Task: estimate the PET-OMat-S (machine-learned potential) result for HfAuGa in F-43m.
Answer: atomic volume 20.5 Å3/atom

Task: estimate the r2SCAN+rVV10 result for CsAgMgTe2 in I-4m2 (-1.5% uniaxial strain along [100]).
Answer: atomic volume 32.7 Å3/atom

Q: What does PBEsol give for the beryllium magnesium cadmium telluride BeMgCd$_{2}$Te$_{4}$ in No. 111 ((001) in-plane biaxial strain of -0.8%)?
A: The atomic volume is 30.3 Å3/atom.

Q: What does optB88-vdW give for the gold lanthanum oxide AuLaO$_{2}$ in No. 166?
A: The atomic volume is 19.7 Å3/atom.

Task: estimate the rev-vdW-DF2 result for CdI2-type hafnium disulfide (at p = 4.5 GPa).
Answer: atomic volume 20.1 Å3/atom

Q: What does WC give for RbLiBr2 in P4/nmm?
A: The atomic volume is 30.4 Å3/atom.
Measurements on RbLiBr2 (Cmcm) find a volume of 31.56 Å³/atom (diffraction).

Task: estimate the PBEsol result for Co$_{2}$FePb intermetallic in No. 225.
Answer: atomic volume 13.6 Å3/atom

Q: What does r2SCAN give for IrRhZnGa intermetallic in No. 216?
A: The atomic volume is 13.5 Å3/atom.

Q: What does MACE-MPA-0 (machine-learned potential) give for Hf2RhAl3 in R-3m?
A: The atomic volume is 16.9 Å3/atom.

Task: estimate the PBEsol result for CdSbP in No. 5.
Answer: atomic volume 25.7 Å3/atom

Task: estimate the PET-OMAD-S (machine-learned potential) result for the scandium yttrium aluminum nitride Sc$_{2}$Y$_{3}$AlN$_{6}$ in No. 65.
Answer: atomic volume 12.4 Å3/atom

Q: What does r2SCAN give for CdMgSSe in No. 160 ((0001) in-plane biaxial strain of -0.75%)?
A: The atomic volume is 25.5 Å3/atom.

Task: estimate the r2SCAN result for the zirconium tin telluride ZrSnTe$_{4}$ in No. 82.
Answer: atomic volume 40.3 Å3/atom

Task: estimate the MS1 result for BaSnF4 in P4/mmm.
Answer: atomic volume 18.3 Å3/atom

Task: estimate the optB88-vdW result for Sr3ZrAl2O9 in P-3m1.
Answer: atomic volume 12.3 Å3/atom

Task: estimate the r2SCAN result for MgCo2B2 in I4/mmm.
Answer: atomic volume 9.6 Å3/atom